Calculated properties

| Compound | Space group | Theory | Calculated band gap [eV] | observed |
|---|---|---|---|---|
| ordered Mg$_{0.25}$Zn$_{0.75}$Te | I$\bar{4}$2m, tetragonal | HSE06 | 2.4 | Mg0.25Zn0.75Te (alloy, F-43m): band gap = 2.4 eV (UV-vis-NIR transmittance) |